{"formula": "Cu3 Sc1 Se3", "sg": "No. 148", "xc": "LDA", "remark": "doubtful: the result may owe much to the strain of another method's geometry", "calculated lowest direct bandgap [eV]": 0.699}
{"formula": "FeCoPtNi", "sg": "Pmmm", "xc": "GGA-PBEsol", "D_calc [g cm⁻³]": 12.84, "average nearest-neighbour interatomic distance [Å]": 2.543, "unit-cell parameter a [Å]": 3.585, "unit-cell edge length b [Å]": 3.607, "unit-cell parameter c [Å]": 3.686, "Pt-site bond length averaged over the 12 nearest neighbours [Å]": 2.564}
{"formula": "Cd1 S2 Zn1", "sg": "No. 160", "case": "(101̄0) plane strained biaxially by -1.5%", "xc": "GGA-PBEsol", "energy relative to the unstrained structure [meV atom⁻¹]": 3.614, "mean in-plane normal stress in the tension-positive convention [GPa]": -1.609}
{"formula": "Li2 N2 Sn1", "sg": "No. 164", "case": "[0001] axis strained uniaxially by +1.5%", "xc": "GGA-PBEsol", "energy relative to the unstrained structure [meV atom⁻¹]": 1.060}
{"formula": "Mo1 O6 W1", "case": "2D sheet, +1.5% in-plane biaxial strain", "xc": "r²SCAN", "remark": "doubtful", "electron affinity [eV]": 7.98}
{"formula": "Lu1 O3 Sc1", "sg": "No. 164", "xc": "GGA-PBE", "harmonic mean of the directional hole effective masses [m_e]": 0.875}
{"formula": "Fe1 O5 Pb1 Ta1", "sg": "No. 15", "xc": "r²SCAN", "net spin moment [μ_B/atom]": 0.00}
{"formula": "Cl1 Pb2 Sb1", "sg": "No. 156", "xc": "GGA-PBEsol", "mean atomic volume [Å³ per atom]": 37.0}
{"formula": "Mo1 S1 Se3 V1", "sg": "No. 156", "case": "(0001) plane strained biaxially by -1%", "xc": "PBE+D3(BJ)", "average DOS within approximately ±0.2 eV of the Fermi level [states/eV per atom]": 0.333, "spin polarization ratio near the Fermi energy [%]": -37.02, "max. atomic spin moment ms [Bohr magnetons]": 0.732, "energy relative to the unstrained structure [meV atom⁻¹]": 2.525, "mean in-plane normal stress in the tension-positive convention [GPa]": -2.164}
{"formula": "Co2 Ge1 Si1", "sg": "No. 4", "case": "[001] axis strained uniaxially by -1%", "xc": "GGA-PBE", "mean atomic volume [Å³ per atom]": 11.6}
{"formula": "cuprous oxide", "sg": "No. 224", "case": "[111] axis strained uniaxially by -3%", "measured": "unstrained Cu2O (Pn-3m): band gap = 2.1 eV (direct)", "xc": "HSE06+D3(BJ)", "calculated lowest direct bandgap [eV]": 2.077}
{"formula": "Nb4VSe8", "sg": "P63/mmc", "xc": "PET-OMat-S (machine-learned potential)", "mean atomic volume [Å³ per atom]": 20.9}
{"formula": "CuPt-ordered InGaSb₂", "sg": "No. 160", "xc": "GGA-PBE", "bulk modulus K [GPa]": 39}
{"formula": "Hg1 S2 Sb1", "sg": "No. 166", "xc": "GGA-PBE", "average DOS within approximately ±0.2 eV of the Fermi level [states/eV per atom]": 0.506, "⟨vF⟩ [10⁵ m/s]": 6.155}
{"formula": "boron arsenide", "case": "2D sheet", "xc": "GGA-PBEsol", "calculated energy gap [eV]": 0.75}
{"formula": "cubic perovskite barium titanate", "measured": "band gap = 3.41 eV (thermal gap from high-temperature equilibrium conductivity (above 600 C), conductivity minimum vs PO2)", "xc": "GGA-PBEsol", "calculated energy gap [eV]": 1.71}
{"formula": "orthorhombic strontium hydride", "case": "(001) plane strained biaxially by -1.2%", "xc": "GGA-PBE", "εs": 10.4}
{"formula": "rutile-type tantalum dioxide", "measured": "TaO2 (I41/a): volume = 11.31 Å³/atom (diffraction)", "xc": "PET-MAD-S 1.6 (machine-learned potential)", "mean atomic volume [Å³ per atom]": 11.7}
{"formula": "Ru2N", "sg": "R-3m", "xc": "GGA-PBE", "mean atomic volume [Å³ per atom]": 11.3}
{"formula": "C1 O6 Si2", "sg": "No. 5", "xc": "AM05", "calculated lowest direct bandgap [eV]": 6.391}
{"formula": "C5 Cr1 Nb2 Zr2", "sg": "No. 166", "xc": "revPBE", "remark": "doubtful", "mean atomic volume [Å³ per atom]": 11.5}
{"formula": "β-silicon nitride", "sg": "No. 176", "measured": "Si3N4 (cubic spinel, Fd-3m): band gap = 4.8 eV (powder, soft X-ray absorption and emission spectroscopy)", "xc": "GFN1-xTB (tight binding)", "calculated lowest direct bandgap [eV]": 5.208}
{"formula": "alpha-VSO₅", "sg": "No. 85", "case": "ferromagnetic order", "measured": "VSO5 (α, P4/n): a = 6.261, c = 4.101 Å (powder), density = 3.36 g/cm³ (powder, X-ray density)", "xc": "GGA-PBEsol", "unit-cell parameter a [Å]": 6.250, "unit-cell parameter c [Å]": 4.037, "D_calc [g cm⁻³]": 3.433, "average nearest-neighbour interatomic distance [Å]": 1.516}
{"formula": "Ba3 O8 Sr1 Zr2", "sg": "No. 38", "xc": "r²SCAN", "remark": "doubtful", "effective mass of electrons [m_e]": 0.55}
{"formula": "MnFePtNi5", "sg": "P4/mmm", "case": "-1.5% biaxial strain in the (100) plane", "xc": "MACE-MPA-0 (machine-learned potential)", "mean atomic volume [Å³ per atom]": 11.8}
{"formula": "HfN", "sg": "Fm-3m", "case": "on the lattice of NbN", "xc": "LDA", "average DOS within approximately ±0.2 eV of the Fermi level [states/eV per atom]": 0.282, "⟨vF⟩ [10⁵ m/s]": 11.55}
{"formula": "Ca2 Ga1 In1", "sg": "No. 38", "xc": "GGA-PBEsol", "D_calc [g cm⁻³]": 4.099, "average nearest-neighbour interatomic distance [Å]": 3.026, "unit-cell parameter a [Å]": 4.639, "unit-cell edge length b [Å]": 3.907, "unit-cell parameter c [Å]": 11.83, "In-site bond length averaged over the 2 nearest neighbours [Å]": 2.881}
{"formula": "LaBiAl2O6", "sg": "Fm-3m", "case": "on the lattice of LaYAl2O6", "xc": "TPSS", "calculated lowest direct bandgap [eV]": 2.452}
{"formula": "Hf2 S10 Sn1 Zr2", "sg": "No. 164", "case": "(0001) plane strained biaxially by +1.5%", "xc": "PBE0@PBE", "calculated lowest direct bandgap [eV]": 3.168}
{"formula": "C5 Ge1 Si5 Sn1", "sg": "No. 156", "case": "(0001) plane strained biaxially by -1.2%", "xc": "LDA", "calculated energy gap [eV]": 0.00}
{"formula": "As1 Br1 Na1 Y1", "sg": "No. 123", "case": "(001) plane strained biaxially by -3%", "xc": "CHGNet 0.3.0 (machine-learned potential)", "energy relative to the unstrained structure [meV atom⁻¹]": 17.39, "mean in-plane normal stress in the tension-positive convention [GPa]": -3.941}
{"formula": "hexagonal diamond Si", "sg": "P63/mmc", "case": "+2.4% uniaxial strain along [0001]", "xc": "GFN1-xTB (tight binding)", "lowest zone-center optical phonon frequency (negative if imaginary) [cm-1]": 96.35}